Q: What does r2SCAN meta-GGA give for TiCrAlC (P-3m1)?
A: The theoretical band-gap energy is 0.00 eV.

Task: estimate the DFT (PBEsol) result for orthorhombic potassium metaniobate.
Answer: theoretical band-gap energy 1.92 eV

Q: What does DFT-LDA give for In₃Ga₃AsSb₅ (Cm)?
A: The theoretical band-gap energy is 0.00 eV.

Task: estimate the r2SCAN meta-GGA result for TiSi₃O₈ (C2/m) (at the lattice parameters of GeSi₃O₈).
Answer: theoretical band-gap energy 2.29 eV

Q: What does DFT (PBEsol) give for RuCo (Cm)?
A: The theoretical band-gap energy is 0.00 eV.

Task: estimate the rev-vdW-DF2 result for BiAlO3 (P4mm) (on the lattice of BiRuO3).
Answer: theoretical band-gap energy 0.49 eV

Task: estimate the DFT (PBEsol) result for Mg₂YTaO₆ (P4/mmm) (at the lattice parameters of Mg₂ScTaO₆) (remark: doubtful: the gap is so narrow that the bands may be crossed or inverted).
Answer: theoretical band-gap energy 0.14 eV

Task: estimate the DFT-LDA result for rock-salt yttrium(III) nitride (remark: doubtful: the gap is so narrow that the bands may be crossed or inverted).
Answer: theoretical band-gap energy 0.02 eV
Experiment gives YN (Fm-3m) a band gap of 1.5 eV.

Q: What does DFT-LDA give for CrMn₂GaN (P4/mmm) (ordering with P4/mmm symmetry, 33% of pairs unlike)?
A: The theoretical band-gap energy is 0.00 eV.

Q: What does optB88-vdW give for Ga₃B₃N₅P (P3m1)?
A: The theoretical band-gap energy is 0.00 eV.

Q: What does HSE03 give for ordered Ge₀.₅Si₀.₅C (P-6m2)?
A: The theoretical band-gap energy is 0.65 eV.

Task: estimate the DFT-LDA result for NaRb3H4 (Pmmm) (-1% uniaxial strain along [010]).
Answer: theoretical band-gap energy 1.69 eV

Q: What does DFT-LDA give for TaWMo (Fmm2) ((001) in-plane biaxial strain of -0.8%)?
A: The theoretical band-gap energy is 0.00 eV.

Q: What does r²SCAN+D3(BJ) give for ordered Sn₀.₅Ge₀.₅Se₂ (P-3m1) (+1.2% [0001] uniaxial strain)?
A: The theoretical band-gap energy is 0.24 eV.

Q: What does r²SCAN+rVV10 give for ordered W₀.₇₅Mo₀.₂₅S₀.₅Se₁.₅ (P3m1) (+2.4% [11-20] uniaxial strain)?
A: The theoretical band-gap energy is 0.72 eV.

Q: What does DFT (PBE) give for a two-dimensional structure of RuPd₄AlI₂ (in-plane strain: +1%, biaxial)?
A: The theoretical band-gap energy is 0.00 eV.

Q: What does AM05 give for spinel trisilicon tetranitride?
A: The theoretical band-gap energy is 3.22 eV.
Experiment gives it a band gap of 4.8 eV (c (cubic)).

Task: estimate the GW (G₀W₀@PBE) result for TiGeO₄ (F-43m).
Answer: theoretical band-gap energy 6.88 eV

Q: What does PBE0 give for pyrochlore Bi2Sn2O7 (Fd-3m)?
A: The theoretical band-gap energy is 4.55 eV.
Experiment gives Bi2Sn2O7 (phase not stated) an optical gap of 2.79 eV (powder, direct-transition Tauc plot, UV-vis diffuse reflectance).

Q: What does HSE06@PBE give for cubic barium metastannate (Pm-3m)?
A: The theoretical band-gap energy is 2.02 eV.
Measurements on it find a band gap of 3.0 eV (perovskite, approximate).

Q: What does DFT-LDA give for ScB₂N₃ (C2/m)?
A: The theoretical band-gap energy is 0.00 eV.

Task: estimate the HSE06@PBE result for a sheet of W3S4Se2.
Answer: theoretical band-gap energy 2.29 eV

Q: What does HSE03 give for rock-salt hafnium(III) nitride?
A: The theoretical band-gap energy is 0.00 eV.
Measurements on it find a band gap of 0 eV (a metal, no gap).

Q: What does WC give for ordered In₀.₇₅Al₀.₂₅P (P-43m) ((001) in-plane biaxial strain of -1.2%)?
A: The theoretical band-gap energy is 1.21 eV.
Experimentally, In0.75Al0.25P (alloy, P63mc) has a band gap of 2.05 eV (nanostructure, 300 K, cathodoluminescence).